Calculated properties

Tl4PbSe3 (No. 130) | HSE06 | calculated E_gap: 0.38 eV [measured: band gap = 0.34 eV (tetragonal, single crystal, ellipsometry / UV-vis diffuse reflectance)]
RbCuTe (No. 194) | r2SCAN | atomic volume: 31.0 Å3/atom
palladinite (palladous oxide), spin-restricted | r2SCAN | atomic volume: 12.5 Å3/atom [measured: PdO (P42/mmc): volume = 12.23 Å³/atom (diffraction)]
α-eucryptite (LiAlSiO4) (R3) | DD-RSH-CAM | calculated E_gap: 9.90 eV